DFT results

compound & space group & system & theory & remark & result & expt. \\
\hline
L12 Co$_{3}$Al & - & - & DFT-PBEsol & - & mean atomic volume 11 Å^3/atom & - \\
NbTaTi$_{2}$Si$_{8}$ & Cm, no. 8 & neutral Si vacancy (V$_{\mathrm{Si}}$) (site 3 of 6), 24-atom supercell & DFT-PBEsol & - & density of states N(E) averaged over approximately E$_{F}$ ± 0.4 eV 0.306 states/eV per atom & - \\
Nb$_{3}$TaN$_{4}$ & Cm, no. 8 & P-on-N substitution (P$_{\mathrm{N}}$) (next to 6 Nb), substituted fraction x = 1/12 & revTPSS & doubtful: it includes the strain energy of another functional's geometry & energy of substitution 2.5 eV & - \\
HgPtMgSi & P6$_{3}$mc, no. 186 & - & DFT-r2SCAN & - & density of states N(E) averaged over approximately E$_{F}$ ± 0.4 eV 0.354 states/eV per atom & - \\
barite-type BaSeO$_{4}$ & - & - & DFT-PBE & - & mean atomic volume 17 Å^3/atom & volume = 15.65 Å³/atom (diffraction) \\
GaAlNP & P3m1 & under -1% of biaxial strain in the (0001) plane (on the ordered crystal's own axes) & PBE0 & - & calculated widest DOS gap near the Fermi level E$_{F}$ 0.484 eV; calculated energy of the lowest unoccupied state relative to the highest occupied state 0.484 eV & - \\
In2Ga3P5 & R3m & (11-20) surface, 5.9 Å film & rSCAN & doubtful: it includes the strain energy of another functional's geometry & surface energy 0.8 J m⁻² & - \\
Ti$_{2}$SiGe (100) & C2/m, no. 12 & 8.7 Å thick film & DFT (LDA) & - & electron work function 4.0 eV & - \\
Mg$_{3}$Pb$_{2}$SnSe$_{6}$ (010) & C2/m, no. 12 & 12.4 Å thick film & DFT-PBEsol & - & E$_{vac}$ − E$_{VBM}$ 4.3 eV & - \\
ZrHfSi$_{2}$O$_{8}$ & I-4m2, no. 119 & neutral O vacancy (V$_{\mathrm{O}}$) (site 1 of 2), 36-atom supercell & HSE06@PBE & - & calculated widest DOS gap near the Fermi level E$_{F}$ 4.172 eV; calculated energy of the lowest unoccupied state relative to the highest occupied state 4.172 eV & - \\
gamma-TiAl & P4/mmm & (110) surface, 4.0 Å film & WC & - & density of states N(E) averaged over approximately E$_{F}$ ± 0.2 eV 2.157 states/eV per atom & - \\
HfSe$_{2}$ & - & 2D form & MS2 & - & density of states N(E) averaged over approximately E$_{F}$ ± 0.4 eV 0.073 states/eV per atom & - \\
LiGaAsI & R3m & - & DFT-PBE & - & C$_{33}$ 52.68 GPa; C$_{44}$ 8.56 GPa & - \\
Al$_{2}$GaB$_{2}$N$_{5}$ & R3m, no. 160 & - & RPBE & - & calculated widest DOS gap near the Fermi level E$_{F}$ 2.560 eV; calculated energy of the lowest unoccupied state relative to the highest occupied state 2.560 eV & - \\
AlB2-type YB$_{2}$ & - & C-on-B substitution (C$_{\mathrm{B}}$), x_C = 6.25% & DFT-r2SCAN & - & density of states N(E) averaged over approximately E$_{F}$ ± 0.4 eV 0.274 states/eV per atom & - \\
Au$_{2}$Ba (11-20) & P6/mmm, no. 191 & 7.2 Å thick film & PET-OMat-S (machine-learned potential) & - & surface energy 0.6 J m⁻² & - \\